{"compound": "Be2Al2Si2P5N", "space_group": "P1", "method": "PBEsol", "remark": "doubtful: differences from other cells or methods may come from unequal k-meshes, smearings or other settings", "static relative permittivity": 13}
{"compound": "SrGaBS4", "space_group": "P4/nbm", "method": "PBEsol", "static relative permittivity": 8}
{"compound": "CsAlS2", "space_group": "Ama2", "method": "PBEsol", "static relative permittivity": 8}
{"compound": "In2Si2O7", "space_group": "Fd-3m", "method": "r2SCAN", "static relative permittivity": 18}
{"compound": "zinc blende MgTe", "system": "uniaxial [001] strain of +2%, laterally clamped", "method": "PBEsol", "static relative permittivity": 8, "experiment": "unstrained MgTe (β, wurtzite, P63mc): static permittivity = 6.1"}
{"compound": "Ba6S5Te", "space_group": "C2/m", "system": "strained +4.5% in shear between [001] and [010]", "method": "PBEsol", "static relative permittivity": 16}
{"compound": "InGaAl2Sb4", "space_group": "I-4", "method": "PBEsol", "remark": "doubtful", "static relative permittivity": 16}
{"compound": "SrOF", "space_group": "C2/m", "system": "in the CaOF lattice", "method": "PBEsol", "static relative permittivity": 6}
{"compound": "ZnInAlS4", "space_group": "I-4", "method": "PBEsol", "static relative permittivity": 9}
{"compound": "MgZn3Te4", "space_group": "P-43m", "system": "under biaxial strain of -1.5% in the (110) plane", "method": "r2SCAN", "static relative permittivity": 10}
{"compound": "Ag2CdSnBr6", "space_group": "R3", "method": "PBEsol", "static relative permittivity": 17}
{"compound": "BeCdO2", "space_group": "Pmc21", "method": "N12", "static relative permittivity": 10}
{"compound": "MgBeZn4S6", "space_group": "P3m1", "method": "PBEsol", "static relative permittivity": 9}
{"compound": "ZrMo2O8", "space_group": "Pmn21", "system": "uniaxial [010] strain of +2%, laterally clamped", "method": "r2SCAN", "static relative permittivity": 12}
{"compound": "Sr2ZnO2I2", "space_group": "C2/m", "method": "PBEsol", "static relative permittivity": 12}
{"compound": "BeZn3Se2Te2", "space_group": "Pmm2", "system": "3 GPa", "method": "r2SCAN", "static relative permittivity": 9}
{"compound": "Sr2AlNbO6", "space_group": "Fm-3m", "method": "r2SCAN", "static relative permittivity": 26, "experiment": "static permittivity = 18.7 (polycrystal, 90 K, capacitance bridge)"}
{"compound": "CaZrGe2O7", "space_group": "C2", "method": "r2SCAN", "static relative permittivity": 15}
{"compound": "CdSiO3", "space_group": "R-3", "method": "r2SCAN", "static relative permittivity": 12}
{"compound": "NaAcPb2Se4", "space_group": "I4/mmm", "method": "PBEsol", "remark": "doubtful", "static relative permittivity": 76}
{"compound": "Ba5SeS3Te", "space_group": "Cm", "method": "PBEsol", "static relative permittivity": 16}
{"compound": "InAl3PAs3", "space_group": "Pmm2", "system": "uniaxial [010] strain of -3%, laterally clamped", "method": "PBEsol", "remark": "doubtful", "static relative permittivity": 12}
{"compound": "SiO2", "space_group": "P21/c", "system": "under biaxial strain of -2.4% in the (001) plane", "method": "PBEsol", "static relative permittivity": 4, "experiment": "unstrained SiO2 (amorphous): static permittivity = 3.75 (300 K)"}
{"compound": "Föppl-structure LiO", "method": "PBEsol", "static relative permittivity": 9}